Simulation summary

monoclinic In₄Al₄P₅Sb₃ (Pm), neutral antimony on the phosphorus site (site 5 of 5), simulation box of 64 atoms | RS-DDH+SOC | calculated maximum gap around the Fermi energy: 0.686 eV | calculated HOMO-LUMO energy gap ΔE_HL: 0.686 eV
α-WO₃ (P4/ncc) | B3LYP | calculated maximum gap around the Fermi energy: 2.604 eV | calculated HOMO-LUMO energy gap ΔE_HL: 2.604 eV [experiment: WO3 (monoclinic, P21/c): band gap = 2.8 eV]
monoclinic Cd₅B₃O₉Cl (Cm), neutral missing oxygen atom (site 3 of 5), simulation box of 36 atoms | M08-HX | calculated maximum gap around the Fermi energy: 4.755 eV | calculated HOMO-LUMO energy gap ΔE_HL: 4.755 eV
triclinic ZnMnSiO₅ (P1̄) | HSE06 (remark: not the ground state) | calculated maximum gap around the Fermi energy: 3.032 eV | calculated HOMO-LUMO energy gap ΔE_HL: 3.032 eV | maximum site-projected spin moment: 2.758 Bohr magnetons
In3GaAl4As8 (Cm), neutral Ga-on-As antisite (site 2 of 8), 32-atom cell | HSE06 | calculated maximum gap around the Fermi energy: 0.204 eV | calculated HOMO-LUMO energy gap ΔE_HL: 0.000 eV
B-Ta₂O₅, cerium-for-tantalum substitution, 1 of 12 replaced | AM05+U | calculated maximum gap around the Fermi energy: 2.735 eV | calculated HOMO-LUMO energy gap ΔE_HL: 0.000 eV [experiment: undoped Ta2O5 (phase not stated): band gap = 4.2 eV (300 K)]
monoclinic HgWO₄ (C2/c) | CAM-B3LYP | calculated maximum gap around the Fermi energy: 6.809 eV | calculated HOMO-LUMO energy gap ΔE_HL: 6.809 eV
hexagonal GeSb4Te7 (P-3m1), Ag substituting for Sb (site 2 of 2), 1 in 12 | r2SCAN | calculated maximum gap around the Fermi energy: 0.371 eV | calculated HOMO-LUMO energy gap ΔE_HL: 0.000 eV [experiment: GeSb4Te7 (amorphous): optical gap = 0.5 eV (film, optical transmission)]
trigonal YGaN₂ (P3m1) | HSE06 | calculated maximum gap around the Fermi energy: 2.020 eV | calculated HOMO-LUMO energy gap ΔE_HL: 2.020 eV
r-BN (R3m), neutral B interstitial, 50-atom cell | GW (G0W0@r²SCAN) (remark: doubtful) | calculated maximum gap around the Fermi energy: 2.004 eV [experiment: undoped BN (3-layer polytype, R3m): optical gap = 5.95 eV (8 K, micro-photoluminescence)]
orthorhombic Cd₃HgTe₄ (Amm2) | DD-RSH-CAM | calculated maximum gap around the Fermi energy: 1.113 eV | calculated HOMO-LUMO energy gap ΔE_HL: 1.113 eV [experiment: Cd0.75Hg0.25Te (alloy, F-43m): optical gap = 1.03 eV (film, electrodeposited, annealed at 300 C, optical absorption)]
Ba5Co5O14 (P-3m1), Hf substituting for Ba (6-fold site), 1 in 5 | HSE06 | calculated maximum gap around the Fermi energy: 2.478 eV | calculated HOMO-LUMO energy gap ΔE_HL: 2.478 eV | net spin magnetization integrated over the cell: 9 Bohr magnetons | maximum site-projected spin moment: 2.949 Bohr magnetons
alpha-LaB₃O₆, sulfur-for-oxygen substitution (site 1 of 3), 1 of 36 replaced | HSE06 | calculated maximum gap around the Fermi energy: 5.863 eV | calculated HOMO-LUMO energy gap ΔE_HL: 5.863 eV
rhombohedral CdNiC₂O₆ (R3̄) | LDA+U | calculated maximum gap around the Fermi energy: 3.239 eV | calculated HOMO-LUMO energy gap ΔE_HL: 3.239 eV
monoclinic In₃Al₂PSb₄ (Cm), silicon-for-indium substitution (site 2 of 3), 1 of 9 replaced | MS0 | calculated maximum gap around the Fermi energy: 0.519 eV | calculated HOMO-LUMO energy gap ΔE_HL: 0.000 eV
monoclinic Zn₁₅CdS₁₀Te₆ (Cm), small pair separation | r²SCANh | calculated maximum gap around the Fermi energy: 1.204 eV | calculated HOMO-LUMO energy gap ΔE_HL: 1.204 eV